NbW2CrP2 (P4mm, no. 99) by PBE (remark: without LO-TO splitting) => highest zone-center phonon 360 cm⁻¹
Ca2SnGe (Amm2, no. 38), (0 1 0)-oriented surface, d_slab = 7.0 Å by PBEsol => work function 3.38 eV
TiTaC2 (P4/mmm), (110) surface, 6.6 Å film by optB88-vdW => work function 4.01 eV
CsO3Cl (Pmn21, no. 31) by PBEsol => volume 18.5 Å³ per atom; vs expt.: CsO3Cl (R3m): volume 19.67 Å³/atom (298 K, diffraction)
rock-salt cesium chloride, (1 1 0)-oriented surface, d_slab = 7.3 Å by PBEsol => mean distance to the nearest neighbour 3.377 Å, distance between the film's outermost nuclei 4.682 Å, shortest distance between two atoms 3.376 Å
Sn2SiGe3 (Cm), (010) surface, 4.2 Å film, hydrogen-capped by PBEsol => ionization energy 4.92 eV
Ga4As3Bi (Pmm2) by PW91 => density of states within about 0.4 eV of the Fermi level 0.038 states/eV per atom
Zn3S2Se (Cm), neutral S vacancy (site 4 of 4), 36-atom cell, from the pure elements by LDA (remark: doubtful: it includes the strain energy of another functional's geometry) => formation energy 4.93 eV